DFT results

Formula & Space group & Case & Theory & Computed maximum gap around the Fermi energy [eV] & Computed energy gap between occupied and unoccupied states [eV] & measured \\
\hline
wurtzite-stannite MgCu$_{2}$SiS$_{4}$ & - & point defect Sb$_{Si}$, 1/4 substitution & GW (G0W0@r2SCAN) & 1.095 & 0.740 & undoped MgCu2SiS4 (orthorhombic, Pmn21): band gap = 3.2 eV \\
CuInTe$_{2}$ & I-42d & point defect Au$_{In}$, 1/8 substitution & r²SCAN & 0.329 & 0.000 & undoped CuInTe2 (I-42d): band gap = 1.0 eV \\
CsAgZrF$_{6}$ & P312 & point defect O$_{i}$[0], 27-site supercell & DFT-LDA & 2.673 & 0.000 & - \\
wurtzite-stannite Cu2ZnGeS4 & Pmn21 & Ga substituting for Zn, 12.5% Ga & GGA-PBEsol & 0.358 & 0.000 & undoped Cu2ZnGeS4 (orthorhombic, Pmn21): band gap = 2.2 eV \\